Crystal; Space group; Case; Functional; Result; measured
ZnCd3Mg2Te6; No. 8; magnesium-site lithium (LiMg) (site 1 of 2), 25% Li doping; DFT-r2SCAN; "unit-cell edge length a 15.06 angstrom; b lattice parameter 4.496 angstrom; c 13.06 angstrom; average bond length at the dopant site (4 nearest neighbors) 2.754 angstrom; volumetric strain based on volume per atom -1.101 %"; -
Ba2MgF6; P-3m1; H substituting for F, 1 in 18; DFT-HSE06; "unit-cell edge length a 5.771 angstrom; c 4.501 angstrom; mean nearest-neighbor distance dNN of the dopant site 1.956 angstrom; volumetric strain based on volume per atom -0.063 %"; -
CoLaGe2; -; film with its surfaces parallel to the (001) planes, ~8 Å thick; DFT-PBEsol; "unit-cell edge length a 4.257 angstrom; b lattice parameter 16.68 angstrom; average nearest-neighbor distance 2.529 angstrom; vertical distance between the top and bottom atoms 6.451 angstrom"; -
CrLiRbO4; No. 159; oxygen-site chlorine (ClO) (5-fold site), 1/24 substitution; DFT-r2SCAN; "unit-cell edge length a 5.417 angstrom; c 9.367 angstrom; mean nearest-neighbor distance dNN of the dopant site 2.199 angstrom; volumetric strain based on volume per atom 3.976 %"; -
PtSn2VSe8; No. 10; selenium-site chlorine (Cl(Se)) (next to 1 Pt and 2 Sn), 1/16 substitution; r²SCAN+D3(BJ); "unit-cell edge length a 5.817 angstrom; b lattice parameter 3.736 angstrom; c 13.07 angstrom; average bond length at the dopant site (3 nearest neighbors) 2.727 angstrom; volumetric strain based on volume per atom 1.724 %"; -
NiPtCo2Fe4; No. 123; -; DFT-PBEsol; "unit-cell edge length a 5.133 angstrom; c 3.494 angstrom"; -
Mo4Nb3Ti; No. 47; niobium-site tantalum (TaNb) (site 1 of 2), 1/12 substitution; DFT-r2SCAN; "unit-cell edge length a 3.208 angstrom; b lattice parameter 4.529 angstrom; c 9.040 angstrom; average bond length at the dopant site (8 nearest neighbors) 2.779 angstrom; volumetric strain based on volume per atom -0.021 %"; -
rock-salt gallium telluride; -; gallium-site aluminum (AlGa), 1/27 substitution; DFT-r2SCAN; "unit-cell edge length a 5.871 angstrom; average bond length at the dopant site (6 nearest neighbors) 2.835 angstrom; volumetric strain based on volume per atom 0.173 %"; -
MgLa3Pt2AuIn2; Amm2; Hg substituting for In, 1 in 8; DFT-r2SCAN; "unit-cell edge length a 4.152 angstrom; b lattice parameter 13.55 angstrom; c 7.774 angstrom; average bond length at the dopant site (12 nearest neighbors) 3.282 angstrom; volumetric strain based on volume per atom -0.049 %"; -
ordered Mg3In0.5Al0.5; No. 123; -; DFT-r2SCAN; "unit-cell edge length a 4.411 angstrom; c 8.833 angstrom"; -
gadolinium oxychloride (GdOCl); No. 129; chlorine-site selenium (SeCl), 1/8 substitution; DFT-PBEsol; "unit-cell edge length a 3.899 angstrom; c 6.743 angstrom; average bond length at the dopant site (18 nearest neighbors) 3.334 angstrom; volumetric strain based on volume per atom 1.414 %"; -
wurtzite magnesium selenide; No. 186; magnesium-site iridium (IrMg), 4.17% Ir doping; DFT-HSE06; "unit-cell edge length a 4.222 angstrom; c 6.815 angstrom; average bond length at the dopant site (4 nearest neighbors) 2.521 angstrom; volumetric strain based on volume per atom -0.307 %"; -
BiNiSe; No. 198; -; DFT-r2SCAN; "unit-cell edge length a 6.219 angstrom; D_calc 9.572 g cm⁻³; average nearest-neighbor distance 2.545 angstrom; min. internuclear distance 2.486 angstrom"; a = 6.214 Å
cadmium stannate (Cd2SnO4); No. 55; cadmium-site silicon (SiCd), 1/8 substitution; DFT-r2SCAN; "unit-cell edge length a 5.739 angstrom; b lattice parameter 9.829 angstrom; c 3.220 angstrom; average bond length at the dopant site (6 nearest neighbors) 2.329 angstrom; volumetric strain based on volume per atom 2.180 %"; -
InZr2N MAX phase; -; zirconium-site sodium (NaZr), 1/16 substitution; DFT-r2SCAN; "unit-cell edge length a 3.307 angstrom; c 14.85 angstrom; average bond length at the dopant site (3 nearest neighbors) 2.432 angstrom; volumetric strain based on volume per atom 0.613 %"; -
GaInBAs3; No. 44; indium-site tin (SnIn), 1/5 substitution; DFT-r2SCAN; "unit-cell edge length a 3.858 angstrom; b lattice parameter 3.900 angstrom; c 17.03 angstrom; average bond length at the dopant site (4 nearest neighbors) 2.593 angstrom; volumetric strain based on volume per atom 0.782 %"; -
AlTa2HfC4; No. 1; -; DFT-r2SCAN; "unit-cell edge length a 5.459 angstrom; b lattice parameter 6.310 angstrom; c 6.318 angstrom; D_calc 11.49 g cm⁻³; average nearest-neighbor distance 2.198 angstrom; average distance d_avg from Hf to the 6 nearest atoms 2.254 angstrom"; -
LaAu5; P6/mmm; Zn substituting for Au (6-fold site), 10% Zn; DFT-r2SCAN; "unit-cell edge length a 5.660 angstrom; c 4.513 angstrom; average bond length at the dopant site (6 nearest neighbors) 2.724 angstrom; volumetric strain based on volume per atom -1.077 %"; -
TaFr2SCl5; No. 107; -; DFT-r2SCAN; "unit-cell edge length a 7.372 angstrom; c 10.85 angstrom"; -
SnZn3Y4; No. 166; tin-site cadmium (CdSn), 25% Cd doping; DFT-r2SCAN; "unit-cell edge length a 5.102 angstrom; c 25.16 angstrom; average bond length at the dopant site (8 nearest neighbors) 3.174 angstrom; volumetric strain based on volume per atom -0.066 %"; -
Li2MoOF5; Cm; -; DFT-r2SCAN; "unit-cell edge length a 4.893 angstrom; b lattice parameter 8.581 angstrom; c 4.520 angstrom"; -
In4Al2P5Sb; P1; Sn substituting for P (site 4 of 5), 1 in 10; DFT-r2SCAN; "unit-cell edge length a 4.182 angstrom; b lattice parameter 7.197 angstrom; c 11.15 angstrom; average bond length at the dopant site (4 nearest neighbors) 2.712 angstrom; volumetric strain based on volume per atom 2.792 %"; -
RuPSe; P21/c; Te substituting for P, 8.33% Te; DFT-r2SCAN; "unit-cell edge length a 5.982 angstrom; b lattice parameter 5.974 angstrom; c 6.052 angstrom; average bond length at the dopant site (4 nearest neighbors) 2.540 angstrom; volumetric strain based on volume per atom 2.274 %"; -
KLaTi2O6; Imm2; -; DFT-r2SCAN; "unit-cell edge length a 5.523 angstrom; b lattice parameter 7.785 angstrom; c 5.536 angstrom"; -